When ordered Sn0.5Si0.5O2 (Cmmm) is calculated with DFT (PBE), the atomic volume is 10 Å³ per atom.
When HfSiO4 (I41/amd) is measured, the volume is 10.73 Å³/atom (diffraction). We ran DFT (PBE) on HfSiO4 (F-43m) and found that its atomic volume is 23 Å³ per atom.
When ordered GaSe0.5S0.5 (Pmn21) is calculated with MACE-MPA-0 (machine-learned potential), the atomic volume is 26 Å³ per atom.
When TeO2 (P41212) is measured, the volume is 14.70 Å³/atom (diffraction). We ran r2SCAN+D3(BJ) on α-TeO2 and found that its atomic volume is 15 Å³ per atom.
We ran DFT (PBEsol) on RbAgBr2 (P-3m1) and found that its atomic volume is 30 Å³ per atom.
We ran EAM (force field) on gamma-TiAl (P4/mmm) and found that its atomic volume is 17 Å³ per atom.
We ran EAM (force field) on FeCo2Ni (C2/m) (+1.5% uniaxial strain along [010]) and found that its atomic volume is 11 Å³ per atom.
When Ag3LiS2 (Ibam) is calculated with CHGNet 0.3.0 (machine-learned potential) (remark: doubtful: it relaxed to a cell whose proportions differ from the given one's by over 8%), the atomic volume is 22 Å³ per atom.
When SrCaNi5Zn5 (Cmm2) (-3% [100] uniaxial strain) is calculated with MACE-MPA-0 (machine-learned potential), the atomic volume is 16 Å³ per atom.
When Ta2V3Si (P63/mmc) (under biaxial strain of +3% in the (0001) plane) is calculated with DFT (PBE), the atomic volume is 15 Å³ per atom.
Experiment gives Sr2CuTeO6 (I4/m) a volume of 12.49 Å³/atom (diffraction). We ran MACE-MPA-0 (machine-learned potential) on double perovskite Sr2CuTeO6 and found that its atomic volume is 13 Å³ per atom.
When PbSnCTe (R3m) (+2% uniaxial strain along [11-20]) is calculated with rev-vdW-DF2, the atomic volume is 25 Å³ per atom.
We ran rev-vdW-DF2 on WCrP2Cl2 (P-6m2) and found that its atomic volume is 16 Å³ per atom.
When InBSb2 (P3m1) (under biaxial strain of +1.6% in the (11-20) plane) is calculated with MACE-MPA-0 (machine-learned potential), the atomic volume is 27 Å³ per atom.
Measurements on unstrained GaAs (F-43m) find a volume of 22.59 Å³/atom (diffraction). When wurtzite GaAs (P63mc) (-3% biaxial strain in the (0001) plane) is calculated with MS2, the atomic volume is 22 Å³ per atom.
We ran DFT (r2SCAN) on Lu2TaNbO8 (Immm) (+1.2% uniaxial strain along [001]) and found that its atomic volume is 13 Å³ per atom.